{"formula": "RbPb2Br5", "sg": "I4/mcm, #140", "xc": "r2SCAN+rVV10", "magnetic moment [μB/atom]": 0.00}
{"formula": "Cu2O (dopant: Na, doping density: 10^17.1/cm³, growth: 800 °C at anion share 0.62)", "xc": "VASP (PBEsol with hybrid band edges)", "acceptor level EA [eV]": 0.145, "common logarithm of the compensating charge per cubic centimetre": 18.84}
{"formula": "Zn4S3", "sg": "P-43m, #215", "xc": "DFT-r2SCAN", "magnetic moment [μB/atom]": 0.00}
{"formula": "AuCu3-type MgPd3", "xc": "BEEF-vdW", "magnetic moment [μB/atom]": 0.00}
{"formula": "NaLuTe2", "sg": "Fd-3m, #227", "xc": "DFT-r2SCAN", "ΔEf [eV atom⁻¹]": -1.49}
{"formula": "Pt3Pb2", "sg": "P-3m1", "xc": "r2SCAN+rVV10", "D_calc [g/cc]": 15.94, "cohesive energy (E_coh) [eV atom⁻¹]": 5.03, "density of states at the Fermi energy [per eV per atom]": 0.393}
{"formula": "La2Rh3Ga", "sg": "R-3m, #166", "xc": "DFT-r2SCAN", "ΔEf [eV atom⁻¹]": -0.86}
{"formula": "BaLaPt", "sg": "Cmcm, #63", "xc": "DFT-PBE", "ΔEf [eV atom⁻¹]": -0.71}
{"formula": "Si(111) functionalized with 1/3 ML each of CH3, Cl and SiH3 under −1% strain", "xc": "DFT-PBEsol", "remark": "counted from the hydrogen-terminated face", "surface stress change Δτ [N/m]": -0.358}
{"formula": "K(PF6)Kr2", "sg": "Fm-3m", "xc": "DFT-r2SCAN", "D_calc [g/cc]": 3.11, "energy relative to competing phases [meV/atom]": 56, "cohesive energy (E_coh) [eV atom⁻¹]": 3.30}
{"formula": "CaPb(OH)4(011) slab", "sg": "P2/m, #10", "xc": "r2SCAN+rVV10", "IP [eV]": 4.63}
{"formula": "Ba2AuO2Br(011) slab", "sg": "Immm, #71", "case": "same facet, different termination", "xc": "r2SCAN+rVV10", "remark": "perhaps lowered by a distortion", "surface energy [J/m^2]": 0.69}
{"formula": "ZrTe3", "sg": "P21/m", "xc": "r2SCAN+rVV10", "D_calc [g/cc]": 6.64, "energy relative to competing phases [meV/atom]": -15, "cohesive energy (E_coh) [eV atom⁻¹]": 4.18, "density of states at the Fermi energy [per eV per atom]": 0.29, "experiment": "density 6970 kg/m³"}
{"formula": "K3Br2Cl", "sg": "P-3m1", "xc": "DFT-HSE06", "calculated bandgap energy [eV]": 5.70}
{"formula": "Heusler Ni2TaAl", "xc": "DFT-r2SCAN", "calculated bandgap energy [eV]": 0.00, "experiment": "band gap 0 eV (Heusler, a metal, no gap)"}
{"formula": "Rb4H3Cl", "sg": "Im-3m", "xc": "r2SCAN+rVV10", "calculated bandgap energy [eV]": 3.39}
{"formula": "Si: the Si(001) surface with 2 Ge, 1 Sb and 1 Si added, structure 93ad7a", "xc": "Our DFT code (PBEsol)", "ΔE vs. initial structure [eV]": -0.13}
{"formula": "indium gallium zinc oxide (ZnInGaO4)", "sg": "R3m, #160", "case": "neutral oxygen vacancy (V_O)", "xc": "DFT-r2SCAN", "net moment change per monovacancy (ΔM_vac) [Bohr magnetons]": 0.00}
{"formula": "K2HfO3", "sg": "Pnma", "xc": "DFT-HSE06", "magnetic moment [μB/atom]": 0.00}
{"formula": "Dy2NiSi2", "sg": "Immm", "case": "(013) surface", "xc": "DFT-r2SCAN", "surface energy [J/m^2]": 1.48}
{"formula": "Sr3H2(BH4)2F2", "sg": "P-1, #2", "case": "site: Sr1", "xc": "PBEsol ΔSCF, scaled to measurement", "first 4f-to-5d absorption energy E_abs of Ce(III) [eV]": 1.84, "Ce³⁺ 5d → 4f emission band position [eV]": 1.37}
{"formula": "Be4AsTe2I", "sg": "I-4, #82", "xc": "DFT-HSE06", "calculated bandgap energy [eV]": 2.23}
{"formula": "spinel CuInSnS4", "sg": "Imma, #74", "xc": "the study of doping limits (r2SCAN+rVV10, against HSE06's band edges)", "EF − EV at the p-type doping limit [eV]": 0.63, "CBM energy minus n-type Fermi-level pinning energy [eV]": -0.23}
{"formula": "DyBeSi(10-13) slab", "sg": "P6_3/mmc, #194", "xc": "DFT-r2SCAN", "surface energy [J/m^2]": 1.80}